DFT results

formula  symmetry  system  theory  volume [Å³ per atom]  experimental value
NaBaBi  F4̄3m  -  PET-OMat-S (machine-learned potential)  44.2  NaBaBi (P-62m): volume = 36.16 Å³/atom (diffraction)
ordered Cs₀.₅K₁.₅S  P4̄m2  -  PBEsol  35.8  -
RbKCdO₂  I4mm  -  LDA  21.0  -
ordered Sn₀.₂₅Si₀.₇₅  Pmn2₁  -  PBEsol  23.2  -
molybdenum(III) oxide  R3̄c  under uniaxial strain of +0.5% in the [112̄0] direction  PBEsol  10.3  -
Ta₃P₅  Cmcm  -  TM  17.7  -
AlGa₂BSb₃As  Pm  -  r2SCAN  24.5  -
ordered Hf₂CSi₀.₅Sn₀.₅  P6̄m2  -  r2SCAN  16.4  -
SnPtSe4  Imma  -  r2SCAN+rVV10  24.9  -
Sc₂Rh₄CuPtB₂  I4/mmm  -  LDA  13.3  -
Li₅NbO₅  C2/m  -  r2SCAN+D3(BJ)-ATM  9.5  -
TiNbCo₆  P4/mmm  -  PBEsol  11.5  -
AgHg₂GaTe₄  I4̄2m  +1.2% isotropic strain within the (001) plane  PET-OMAD-S+D3(BJ) (machine-learned potential)  31.2  -
ordered Hf₀.₅Zr₀.₅O₂  I4̄m2  at 10 GPa  r2SCAN  13.4  -
CuAu-ordered copper indium sulfide  P4̄m2  +0.5% isotropic strain within the (001) plane  HSE06  21.6  unstrained CuInS2 (I-42d): volume = 21.20 Å³/atom (diffraction)
LaPdAuAg  R3m  -  SevenNet-l3i5 (machine-learned potential)  22.6  -
CuHg₂BS₄  I4̄  -  SevenNet-l3i5 (machine-learned potential)  19.9  -
La₄Mg₃Ga  R3̄m  at 1 GPa  PBEsol  27.8  -
Sc₃PtZn₂  P3̄m1  -  HSE06  18.3  -
Cu₃Al₃SeS₅  P31m  -  SevenNet-0 (machine-learned potential)  19.5  -
CuO₂F₆  P1̄  at 1 GPa  rVV10  11.3  -
In₅B₂AsSb₆  R3m  -  PBEsol  28.7  -
AgCu₂I₄  P4̄2m  -1.2% isotropic strain within the (001) plane  r2SCAN  32.3  -
YRu₂Cu₂C  P4/mmm  -  PBEsol  14.2  -
Ag₂GeTe₃  Imm2  -  r2SCAN  31.4  -
Ba₄Ge₃O₁₀  I4/mmm  under uniaxial strain of +1.5% in the [110] direction  LC-ωPBE  13.0  -
A15 Mo3Ga  Pm-3n  -  r2SCAN  15.1  volume = 15.05 Å³/atom (2 K, diffraction)
GeSi₂  I4̄m2  under uniaxial strain of +2.4% in the [001] direction  PBEsol  21.0  -
SrCu₂In₂  I4/mmm  -  BEEF-vdW  23.6  -
barium aluminum tantalate  Fm3̄m  at 5 GPa  PET-OMat-S (machine-learned potential)  12.7  -
ordered SnS₀.₂₅Se₀.₂₅Te₀.₅  R3m  +2.4% isotropic strain within the (112̄0) plane  optB88-vdW  32.4  -
Y2In3Ga3N8  P3m1  -  PET-OMat-S (machine-learned potential)  15.0  -